Computed values

At the revPBE level, Pb3SnS2Se2 in No. 47 (-1% strain applied along the [100] axis) shows a total energy per atom referenced to zero strain of 0.528 meV per atom and an applied uniaxial stress (σ > 0 for tension) of -0.577 GPa.
As measured, unstrained MoN (P63mc) has a volume of 10.01 Å³/atom (diffraction). According to DFT (PBEsol), NiAs-type MoN in P63/mmc (-1% biaxial strain in the (0001) plane) has an atomic volume of 9.7 Å3/atom.
When BiSbSe2Te (alloy, R-3m) is measured, the band gap is 0.26 eV (5 K, onset of infrared transmittance). At the HSE06 hybrid DFT level, BiSbSe2Te in No. 160 shows a calculated Eg of 0.69 eV.
According to PBEsol+SOC, InBi in P4/nmm (-2.4% uniaxial strain along [001]) has a mean Fermi velocity ⟨vF⟩ of 4.796 10⁵ m/s.
Experimentally, Rb2SnCl6 (Fm-3m) has a volume of 28.94 Å³/atom (diffraction). According to DFT (PBEsol), vacancy-ordered double perovskite Rb2SnCl6 has an atomic volume of 28.4 Å3/atom.
At the DFT (PBEsol) level, Mg3As2 in No. 224 (+2.4% biaxial strain in (001), no Poisson relaxation) shows a total energy per atom referenced to zero strain of 9.893 meV per atom and an average of the two in-plane principal stresses (tension taken as positive) of 2.685 GPa.
According to SevenNet-l3i5 (machine-learned potential), Li2PtZn in No. 123 has a lowest ω_opt(Γ) (< 0 if imaginary) of 97.36 cm^-1.
According to DFT (PBE), Cd5Mg3S7Se in No. 160 has a hole eff. mass (directional harmonic avg.) of 0.496 mₑ.
At the SevenNet-l3i5 (machine-learned potential) level, Hf2V2GeSi in No. 99 shows a Voigt–Reuss–Hill shear modulus of 41.56 GPa, an E_Hill of 114.0 GPa, an elastic stiffness coefficient c11 of 179.0 GPa, an elastic stiffness coefficient c12 of 166.2 GPa, an elastic stiffness coefficient c13 of 94.22 GPa and an elastic stiffness coefficient c33 of 264.3 GPa.
According to DFT (PBEsol), Co2GaAl in P4/mmm (+1% uniaxial strain along [110]) has an atomic volume of 11.4 Å3/atom.
At the RPBE level, ordered Si0.125Ge0.875 in No. 25 (shear strain of +2.25% between the [100] and [010] directions) (remark: without LO-TO splitting) shows a maximum zone-center phonon frequency (no LO-TO splitting) of 362 cm^-1.
At the HSE06@PBE level, SnGe2SiO8 in No. 12 shows a calculated Eg of 3.83 eV.
As measured, ScPO4 (I41/amd) has a volume of 10.43 Å³/atom (diffraction). According to r2SCAN meta-GGA, ScPO4 in No. 82 has an atomic volume of 21.7 Å3/atom.
At the DFT-LDA level, IrCu6Al in No. 166 ((0001) in-plane biaxial strain of -3%) shows a near-Fermi-level density of states (DOS, window half-width ≈ 0.2 eV) of 0.482 states/eV per atom, a total energy per atom referenced to zero strain of 24.99 meV per atom and an average of the two in-plane principal stresses (tension taken as positive) of -11.66 GPa.
At the DFT (PBE) level, CuAsF4 in No. 65 shows an atomic volume of 14.4 Å3/atom.
According to r2SCAN meta-GGA, Ta3Hf2C5 in No. 139 has a near-Fermi-level density of states (DOS, window half-width ≈ 0.2 eV) of 0.259 states/eV per atom.
According to DFT-LDA, Zr2Co2In in No. 127 has a near-Fermi-level density of states (DOS, window half-width ≈ 0.2 eV) of 0.891 states/eV per atom.
At the TPSS level, In4SbAs3 in P-43m shows an atomic volume of 30.9 Å3/atom.
In the lab, SiC (phase not stated) shows an electron mass of 0.6 m_e (mean value). At the GFN1-xTB (tight binding) level, 27R-SiC shows an electron effective mass m* of 0.58 mₑ.
According to revPBE+D3(BJ), Ag5In3Sb4 in No. 25 has a calculated Eg of 0.00 eV.
According to PET-OMat-S (machine-learned potential), Na2HfMoO6 in R3 (+0.5% uniaxial strain along [1-100]) has an atomic volume of 12.3 Å3/atom.
According to DFT (PBEsol), ordered Ge0.9Si0.1 in No. 160 has a lowest ω_opt(Γ) (< 0 if imaginary) of 45.31 cm^-1.
According to AM05, Mg3ZnGe2O8 in No. 166 has an atomic volume of 10.3 Å3/atom.
According to DFT-LDA, KCo2SbAs in No. 107 (-1.5% strain applied along the [001] axis) has a near-Fermi-level density of states (DOS, window half-width ≈ 0.2 eV) of 0.441 states/eV per atom.
At the DFT-LDA level, SnZnSSe in No. 156 shows an atomic volume of 25.8 Å3/atom.
At the MACE-MPA-0 (machine-learned potential) level, PtNi5Ge2Si4 in No. 6 ((010) in-plane biaxial strain of +1.5%) shows an atomic volume of 12.7 Å3/atom.
According to RPBE, Ag2CO3 in No. 12 has an electron effective mass m* of 0.51 mₑ.
At the DFT (PBEsol) level, Zr2CN in No. 69 shows a calculated Eg of 0.00 eV.
In the lab, BaPd2P2 (CeMg2Si2 type, P4/mmm) at ambient pressure shows a = 4.256, c = 5.647 Å (powder). According to DFT (PBE), BaPd2P2 in P4/mmm (at 1 GPa) has a lattice parameter along the a axis of 4.284 Å, a c-axis length of 5.644 Å, a mass density of 6.607 g/cc, an average nearest-neighbour interatomic distance of 2.633 Å, a shortest P–neighbor distance in the first coordination shell of 2.407 Å and a maximum first-shell bond length around phosphorus of 2.457 Å.
According to MACE-MPA-0 (machine-learned potential), Mo2Ru3Ag3 in No. 38 has an enthalpy of formation of 0.41 eV atom⁻¹.
According to DFT (PBE), NaLiI6O16 in No. 81 ((100) in-plane biaxial strain of -0.8%) (remark: doubtful: the cells may differ in a second way, such as a distortion that only some of them made, so their differences needn't come from the stated change) has a mass density of 4.391 g/cc, an average nearest-neighbour interatomic distance of 1.888 Å, a shortest Li–neighbor distance in the first coordination shell of 2.173 Å, a maximum first-shell bond length around lithium of 2.196 Å and a strain along the (100) plane normal of 1.979 %.
According to r2SCAN meta-GGA, CdSnSi2O7 in C2 has an electron effective mass m* of 0.38 mₑ.